MgIn2SnO6 (R3), +0.5% uniaxial strain along [1-100] / r²SCAN+D3(BJ) / mean electronic relative permittivity: 4.023 / long-wavelength refractive index (mean over directions): 2.006
RhBiS (P213, cubic) / DFT-PBEsol / Poisson's ratio (Hill average): 0.284 / longitudinal speed of sound in a polycrystal: 4.658 km/s / transverse speed of sound in a polycrystal: 2.556 km/s / elastic Debye temperature: 317.4 K
SrCu2Al3 (P6/mmm, hexagonal) / DFT-HSE06 / calculated band gap: 0.0 eV
YScP2 (R-3m) / DFT-HSE06 (remark: doubtful: it includes the strain energy of another functional's geometry) / formation energy: -1.8 eV per atom
Ca6AgAuIn4 (I4/mmm) / HISS / volume: 28 Å³ per atom
GaInAsN (P3m1) / DFT-PBEsol / lowest optical phonon at the zone centre (negative if imaginary): 23.47 cm⁻¹
Li2Si (R-3m) / DFT-r2SCAN / lattice constant a: 4.345 Å / lattice constant c: 18.49 Å / density: 1.383 g/cm³ / mean distance to the nearest neighbour: 2.512 Å; vs lab value: Li2Si (C2/m): density 1.364 g/cm³
Sr2Y2AgAuSe2Te4 (Amm2) / SevenNet-0 (machine-learned potential) / volume: 29 Å³ per atom
Nb2GaC MAX phase, (10-10) biaxial strain, ε = +1.6% / CHGNet 0.3.0 (machine-learned potential) (remark: without LO-TO splitting) / highest zone-center phonon: 371 cm⁻¹
CsKH2I4 (I422), at 1 GPa / DFT-HSE06 / volume: 37 Å³ per atom
anatase-type ZrO2, (110) biaxial strain, ε = +2.4% / DFT-HSE06 / calculated smallest direct gap: 5.686 eV; vs lab value: unstrained ZrO2 (monoclinic, P21/c): smallest direct gap 5.3 eV (electron energy loss spectroscopy)
Zr3Pt (Pm-3n, cubic) / HSE03 / volume: 20 Å³ per atom
LuAlWO6 (P312, trigonal) / DFT-r2SCAN / lowest optical phonon at the zone centre (negative if imaginary): 121.9 cm⁻¹ / mean electronic relative permittivity: 4.307 / long-wavelength refractive index (mean over directions): 2.075 / birefringence (extraordinary less ordinary index): -0.089
CoNi3Pd2 (P3m1, trigonal) / DFT-PBEsol / transverse speed of sound in a polycrystal: 2.935 km/s / elastic Debye temperature: 427.4 K
Li2GaBSe4 (I-4, tetragonal) / DFT-HSE06 / calculated smallest direct gap: 3.475 eV
NbRuMo4 (Cmmm, orthorhombic) / r²SCAN+rVV10+SOC / volume: 16 Å³ per atom
VPtS3Te (P3m1, trigonal), keeping the SnPtS3Te lattice / rVV10 / magnetic moment: 0.2 μB per atom
CdSe (R3m, rhombohedral) / DFT-HSE06 / calculated band gap: 1.5 eV; vs lab value: CdSe (hexagonal (α)): band gap 1.7 eV (direct)
In2Al2AsBi3 (R3m, rhombohedral) / optB88-vdW / calculated band gap: 0.0 eV
Cd2Hg3STe4 (Cm, monoclinic) / PET-MAD-S 1.6+D3(BJ) (machine-learned potential) / bulk modulus: 43 GPa
HfZrTiN3 (P-6m2) / DFT-HSE06 (remark: doubtful: it includes the strain energy of another functional's geometry) / formation energy: -1.7 eV per atom
In2HfBr6 (C2/m) / DFT-PBEsol (remark: without LO-TO splitting) / highest zone-center phonon: 201 cm⁻¹
SrMg2Bi2 (I4/mmm), +2% biaxial strain in the (001) plane / SevenNet-l3i5+D3(BJ) (machine-learned potential) / volume: 31 Å³ per atom
SnGe5S2Te4 (Cm) / DFT-r2SCAN / lowest optical phonon at the zone centre (negative if imaginary): 23.50 cm⁻¹
CdHg3ZnSe5 (R3m) / SCAN (remark: doubtful: it includes the strain energy of another functional's geometry) / formation energy: -0.4 eV per atom
TiCuAl2 (P4/mmm) / EAM (force field) (remark: doubtful: it relaxed to a cell whose proportions differ from the given one's by over 8%) / volume: 16 Å³ per atom
Hg4Se3S (Amm2), -1.5% uniaxial strain along [010] / DFT (LDA) / calculated band gap: 0.0 eV
CaMg3Se4 (Cm), at 3 GPa / TM / calculated smallest direct gap: 2.159 eV
KRb3Sr4Bi4 (I4mm) / MACE-MPA-0 (machine-learned potential) / formation energy: -0.7 eV per atom
MgZnHfO4 (Cm) / DFT-r2SCAN / calculated band gap: 3.7 eV
Al5P3AsSb (R3m, rhombohedral) / DFT-r2SCAN / calculated band gap: 0.4 eV
MoP (P-6m2), +3% biaxial strain in the (11-20) plane / DFT-HSE06 / density of states within about 0.2 eV of the Fermi level: 0.299 states/eV per atom / mean Fermi velocity: 7.700 10⁵ m/s / energy relative to the unstrained cell: 41.08 meV/atom / mean in-plane stress, positive in tension: 14.99 GPa